Calculated properties

Within PBEsol, a slab cut parallel to the (111) plane of Mg2Ge (~11 Å thick, outermost Mg replaced by Be) is found to have an electron affinity of 4.60 eV.
Within GLLB-SC, orthorhombic GeS2 in Fdd2, No. 43 is found to have a calculated band gap of 4.04 eV. Experiment gives GeS2 (amorphous) an optical gap of 3.07 eV.
Within MACE-MPA-0 (machine-learned potential), B2 AlPt in Pm-3m is found to have an energy of formation of -0.93 eV/atom. Experimentally, AlPt (P213) has a formation enthalpy of -199.9 kJ/mol (quoted from the de Boer and Pretorius compilations).
Within PET-MAD-S 1.6 (machine-learned potential), SnSi9Ge2 in Fmm2 is found to have a longitudinal speed of sound in a polycrystal of 6.341 km/s, a transverse speed of sound in a polycrystal of 3.543 km/s and an elastic Debye temperature of 414.0 K.
Within HSE06@PBE, the (0001) epsilon-In2S3 surface (8.8 Å thick) is found to have a calculated band gap of 2.69 eV. Experimentally, bulk In2S3 (β, I41/amd) has a band gap of 2.0 eV (direct).
Within PBE, a substitutional nitrogen impurity at the oxygen site (NO) in tetragonal CeRuPO in P4/nmm, No. 129 (25% N-doped) is found to have a density of states within about 0.4 eV of the Fermi level of 1.024 states/eV per atom, a spin polarisation near the Fermi level of 15.02 % and a largest spin moment on one atom of 0.124 μB.
Within r²SCAN+D3(BJ), a sheet of MgZnCl4 in C2/m (2 layers) is found to have an ionization energy of 8.28 eV.
Within PBE, the (10-10) 211 MAX phase V2AlC surface (10.1 Å thick) is found to have a density of states within about 0.2 eV of the Fermi level of 0.813 states/eV per atom.
Within SevenNet-0 (machine-learned potential), ScGaTa2O8 in Cm is found to have a volume of 13.1 Å³/atom.
The (110) surface of WGe2 in I4/mmm (14.0 Å film) was studied in LDA, where its work function equals 4.67 eV.
Within HSE06@PBE, a two-dimensional structure of monoclinic SnSSe in Cm, No. 8 (layer count 1) is found to have a calculated band gap of 1.62 eV. As measured, SnSSe (alloy, P-3m1) has a band gap of 1.59 eV (nanostructure, diffuse reflectance).
the (11-20) wurtzite AgBr surface in P6_3mc, No. 186 (17.4 Å thick) was studied in PBE, where its calculated band gap equals 1.42 eV. As measured, bulk AgBr (Fm-3m) has a band gap of 2.5 eV (powder, UV-vis diffuse reflectance).
Within r²SCAN+D3(BJ), orthorhombic MoSeTe in Pnma, No. 62 is found to have a volume of 23.3 Å³/atom.
A neutral C vacancy in C in Fd-3m (54-atom cell, from the pure elements) was studied in optB88-vdW (remark: doubtful: it includes the strain energy of another functional's geometry), where its defect formation energy equals 6.36 eV. In the lab, C (graphite, P63/mmc) shows a vacancy formation energy of 7 eV (experimental estimate).
Within WC, the (010) surface of MoMn in Cmmm (8.5 Å film) (remark: doubtful) is found to have a net moment of 0.79 μB/atom.
Within r²SCAN+D3(BJ), the (100) orthorhombic GaAl2NAs2 surface in Imm2, No. 44 (5.7 Å thick) (remark: doubtful: it includes the strain energy of another functional's geometry) is found to have a surface energy of 0.98 J/m2.
zinc-blende GaN in F-43m was studied in PBE0, where its calculated widest gap near the Fermi level equals 3.722 eV and its calculated gap between filled and empty levels equals 3.722 eV. Experimentally, it has a band gap of 3.23 eV (cubic, 300 K).
Within r²SCAN, a substitutional hafnium impurity at the scandium site (HfSc) (site 1 of 2) in rhombohedral ordered Sc0.8In0.2N in R-3m, No. 166 (8.33% Hf-doped) is found to have a lattice constant a of 3.217 Å, a lattice constant c of 39.18 Å, a mean distance from the doped site to its 6 nearest neighbours of 2.225 Å and a change in volume per atom of -0.086 %.
Within PBEsol, cubic Li2MgTl in Fm-3m, No. 225 (remark: doubtful) is found to have a density of states within about 0.4 eV of the Fermi level of 0.308 states/eV per atom.
Within PBEsol, K2Na4MnCl8 in I4/mmm (remark: doubtful) is found to have a mean electron mass of 7.82 m_e.
A two-dimensional structure of rhombohedral TiFeI6 in R3, No. 146 (layer count 1) was studied in rVV10, where its cleavage energy equals 0.32 J/m2.
Within PBE, the (11-20) trigonal InGaAlAs3 surface in P3m1, No. 156 (6.2 Å thick) is found to have an ionization energy of 5.00 eV.
Within PBE, orthorhombic ZrSnHf2Si4O16 in Immm, No. 71 is found to have a calculated band gap of 2.14 eV.
Within PBE+D3(BJ), P substituting for Te in Sb2Se2Te in R-3m (1 in 7) is found to have a calculated gap between filled and empty levels of 0.000 eV.
Within HSE06@PBE, the (010) surface of Al5InP3As3 in Cm (17.9 Å film) is found to have an electron affinity of 4.12 eV.
Within r²SCAN, a slab cut parallel to the (001) plane of CoFe (~8 Å thick ({110} of the parent cubic lattice)) is found to have a net moment of 2.35 μB/atom.
YScInN3 in P21/m was studied in WC, where its calculated widest gap near the Fermi level equals 0.882 eV and its calculated gap between filled and empty levels equals 0.882 eV.
Within HSE06@PBE, the (010) orthorhombic ordered LiTa0.5Nb0.5O3 surface in Amm2, No. 38 (6.6 Å thick) is found to have an electron affinity of 3.05 eV.
Within PBE, the (11-20) trigonal MgZn2Te3 surface in P3m1, No. 156 (4.4 Å thick) is found to have an ionization energy of 5.51 eV.
Within vdW-DF2, a two-dimensional structure of epsilon-InSe in P-6m2, No. 187 (3-layer stack) is found to have an ionization energy of 5.62 eV.
A slab cut parallel to the (001) plane of NaCl (~14 Å thick, outermost Na replaced by Li) was studied in PBE, where its electron affinity equals 2.16 eV.
Within LDA, a neutral oxygen vacancy (VO) (site 3 of 5) in coesite (SiO2) (supercell of 24 atoms, under oxygen-rich conditions) (remark: doubtful: it includes the strain energy of another functional's geometry) is found to have a defect formation energy of 6.26 eV.